Simulation summary

crystal  space group  system  method  remark  result  experiment
ordered Zr0.5Ti0.5NCl  Pmm2, orthorhombic  -  PBE+D3(BJ)  -  calculated lowest direct bandgap 1.013 eV  -
VWCN  R3m, rhombohedral  (11-20)-oriented surface, film 4.5 angstroms in thickness  r²SCAN+rVV10  -  calculated band gap 0.0 eV  -
Ge3Si4  Imm2, orthorhombic  substitutional B impurity at the Si site (B_{Si}) (site 6 of 8), substituted fraction x = 1/16  PBEsol  -  substitution energy E_sub 0.9 eV  -
TiSn2S6  C2/m, monoclinic  ultrathin sheet, 1 monolayer  PET-OMAD-S+D3(BJ) (machine-learned potential)  -  cleavage energy 0.6 J m-2  -
CdO  Fm-3m, cubic  (110)-oriented surface, film 8.3 angstroms in thickness  PBEsol  -  surface formation energy 1.4 J m-2  CdO (Fm-3m): mean surface energy 0.5 J/m² (rough surface enthalpy from heat of dissolution of powder, heat of solution calorimetry)
wurtzite HgSe  -  (11-20)-oriented surface, film 6.6 angstroms in thickness  r²SCAN  -  surface formation energy 0.2 J m-2  -
SnSi4CGe4  Cm, monoclinic  neutral Si vacancy (V_{Si}) (site 4 of 4), pure-element reservoirs, 30-atom supercell  BLYP  doubtful: it includes the strain energy of another functional's geometry  formation energy 0.8 eV  -
Ta2TiC3  I4/mmm, tetragonal  -  r²SCAN  -  electronic density of states near the Fermi level (within about 0.4 eV) 0.290 states/eV per atom  -
AlPb  C2/m, monoclinic  (100)-oriented surface, film 15.8 angstroms in thickness  MACE-MPA-0 (machine-learned potential)  -  surface formation energy 0.4 J m-2  -
O3-NaTiO2  R-3m, rhombohedral  neutral Ti vacancy (V_{Ti}), periodic cell with 28 atoms  PBE  doubtful  net spin magnetization integrated over the cell 2.985 μ_B  -
ZrSn2S6  C2/m, monoclinic  ultrathin sheet, 1 monolayer  LDA  -  conduction band minimum below the vacuum level 6.0 eV  -
ZrLiSiAs  P4/nmm, tetragonal  (100)-oriented surface, film 3.6 angstroms in thickness  LDA  doubtful: it includes the strain energy of another functional's geometry  surface formation energy 1.6 J m-2  -
anatase-type ZrO2  -  -  PBE0@PBE  -  calculated largest energy gap near the Fermi level 6.619 eV; calculated energy gap between occupied and unoccupied states 6.619 eV  ZrO2 (phase not stated): band gap 5.83 eV
Ni3Te2  P21/m, monoclinic  (100)-oriented surface, film 12.2 angstroms in thickness  r²SCAN  -  electronic density of states near the Fermi level (within about 0.2 eV) 0.895 states/eV per atom  -
3R-MoS2  -  -  PBE+D3(BJ)  -  mean atomic volume 17 Å³/atom  volume 17.61 Å³/atom (diffraction)
ZrSSe  R3m, rhombohedral  ultrathin sheet, 1 monolayer  LDA  doubtful: it includes the strain energy of another functional's geometry  E_f -1.3 eV atom⁻¹  -
GeSi3O8  C2  neutral Si vacancy (site 2 of 2), 24-atom cell, from the pure elements  SevenNet-l3i5 (machine-learned potential)  -  formation energy 15.2 eV  -
LiTiPO5  Pnma, orthorhombic  neutral O vacancy (V_{O}) (site 1 of 4), pure-element reservoirs, 32-atom supercell  PBE  doubtful: it includes the strain energy of another functional's geometry  formation energy 4.1 eV  -
Sn7ZnO8  Cm, monoclinic  -  HSE06@PBE  -  calculated lowest direct bandgap 1.597 eV  -
Y2CuGa8  Cmmm, orthorhombic  substitutional Ge impurity at the Ga site (Ge_{Ga}) (site 2 of 3), substituted fraction x = 1/24  r²SCAN+rVV10  doubtful: it includes the strain energy of another functional's geometry  substitution energy E_sub 0.2 eV  -
rock-salt HfC  Fm-3m, cubic  neutral Hf vacancy (V_{Hf}), hafnium-rich, 32 atoms/cell  r²SCAN  -  formation energy 9.6 eV  -
ordered W0.5Mo0.5Se2  Pmmn, orthorhombic  ultrathin sheet, number of layers: 2  PBE+D3(BJ)  -  conduction band minimum below the vacuum level 3.8 eV  -
Zr4CN3  C2/m, monoclinic  (010)-oriented surface, film 6.4 angstroms in thickness  PBEsol  -  average distance from each atom to its closest neighbor 2.145 Å; film thickness t from the outermost nuclear positions 4.710 Å; shortest interatomic distance d_min 2.070 Å  -
D019 YAl3  -  -  PBE  -  electronic density of states near the Fermi level (within about 0.4 eV) 0.334 states/eV per atom  -